Q: What does MACE-MPA-0 (machine-learned potential) give for Sr₃Ni₂O₅ (Immm)?
A: The shear modulus (Hill average) is 48.55 GPa, the Young's modulus (Hill average) is 119.9 GPa, the Poisson's ratio (Hill average) is 0.235, the longitudinal speed of sound in a polycrystal is 5.155 km/s, the transverse speed of sound in a polycrystal is 3.035 km/s and the elastic Debye temperature is 410.7 K.

Q: What does DFT (LDA) give for HfV2SnS8 (P2/m) (on the lattice of TiV2SnS8)?
A: The density of states within about 0.4 eV of the Fermi level is 0.541 states/eV per atom, the spin polarisation near the Fermi level is 53.91 % and the largest spin moment on one atom is 1.006 μB.

Q: What does DFT-HSE06 give for Pb₃SSe₂ (C2/m) (Immm ordered phase)?
A: The volume is 28.4 Å³/atom.

Task: estimate the DFT-r2SCAN result for HgSnSTe (I4̄m2) (keeping the PbSnSTe lattice).
Answer: mean distance to the nearest neighbour 2.899 Å and mean distance from the Hg site to its 6 nearest neighbours 3.106 Å

Task: estimate the DFT-r2SCAN result for K3CeSb2S8 (P21/c).
Answer: largest spin moment on one atom 0.992 μB

Q: What does DFT-r2SCAN give for Zr₃MnPd₄ (P4/mmm)?
A: The volume is 17.0 Å³/atom.

Task: estimate the DFT-PBEsol result for Mo₂CrTaN₄ (P3̄m1).
Answer: lowest optical phonon at the zone centre (negative if imaginary) 121.7 cm⁻¹

Task: estimate the RPA@r2SCAN result for CaZnO₂ (Pmmn).
Answer: energy of formation -2.40 eV/atom

Task: estimate the DFT-HSE06 result for Al3GaP4S12Se4 (P1) (-0.5% biaxial strain in the (001) plane).
Answer: calculated band gap 3.09 eV

Task: estimate the MACE-MPA-0 (machine-learned potential) result for Fe5Co2Pt (I-4m2) (remark: doubtful: the cells may differ in a second way, such as a distortion that only some of them made, so their differences needn't come from the stated change).
Answer: volume 12.4 Å³/atom

Task: estimate the TM result for AgInSeTe (R3m).
Answer: volume 30.6 Å³/atom

As measured, ZrFe2 (Fd-3m) has a net moment of 1.15 μB/atom (at 4.2 K, from the saturation magnetisation, on a single crystal).
Task: estimate the DFT-PBEsol result for MgCu2-type ZrFe₂ (keeping the NpFe₂ lattice).
Answer: net moment 0.88 μB/atom

Experiment gives unstrained SrNbO3 (Pnma) a volume of 13.07 Å³/atom (diffraction).
Task: estimate the DFT-r2SCAN result for cubic perovskite SrNbO₃ (Pm3̄m) (-0.8% (111) biaxial strain).
Answer: volume 13.1 Å³/atom

Task: estimate the DFT-r2SCAN result for In₃Al₃P₅Sb (P3m1) (remark: doubtful: the gap is so narrow that the bands may be crossed or inverted).
Answer: calculated smallest direct gap 0.145 eV

Task: estimate the DFT-HSE06 result for a sheet of InCl₃ (keeping the InBr₃ lattice).
Answer: mean distance to the nearest neighbour 2.568 Å, height between the outermost atoms 2.836 Å and mean distance from the Cl site to its 2 nearest neighbours 2.568 Å

Task: estimate the vdW-DF-cx result for NiPdTi2 (Pm).
Answer: density of states within about 0.2 eV of the Fermi level 1.054 states/eV per atom and mean Fermi velocity 2.635 10⁵ m/s

Task: estimate the DFT-PBEsol result for Pt₅Co₂Sn (I4/mmm).
Answer: density of states within about 0.2 eV of the Fermi level 0.868 states/eV per atom, spin polarisation near the Fermi level -48.72 %, shear modulus (Hill average) 75.14 GPa, Young's modulus (Hill average) 203.7 GPa, elastic constant C11 330.9 GPa and elastic constant C12 203.7 GPa

Task: estimate the DFT-r2SCAN result for FeCo₃Pd₃ (Imm2) (remark: doubtful: it relaxed to a cell whose proportions differ from the given one's by over 8%).
Answer: net moment 1.40 μB/atom

Q: What does MS1 give for GaSeCl (Pmmn)?
A: The calculated band gap is 0.72 eV.

Q: What does DFT-HSE06 give for 3R-CuInO₂ (applied [0001]–[112̄0] shear of +3.38%)?
A: The calculated smallest direct gap is 2.644 eV, the energy relative to the unstrained cell is 0.943 meV/atom and the shear stress is 0.654 GPa.

Task: estimate the DFT-PBEsol result for HgZn4SeTe4 (Cm) (at 1.5 GPa).
Answer: hole mass (harmonic mean over directions) 0.373 m_e

Task: estimate the rev-vdW-DF2 result for LiSbS₂ (Pnma).
Answer: onset of strong absorption (10 per μm) 2.112 eV, reflectance at 589 nm 35.66 %, refractive index at 589 nm 3.908, extinction coefficient at 589 nm 0.457, refractive index at 193 nm 1.475 and extinction coefficient at 193 nm 1.535

Q: What does PET-MAD-S 1.6 (machine-learned potential) give for TiAgAl₃ (P3m1)?
A: The volume is 17.8 Å³/atom.

Q: What does DFT-PBEsol give for Zr₂NbCo₂ (Immm)?
A: The elastic Debye temperature is 312.4 K.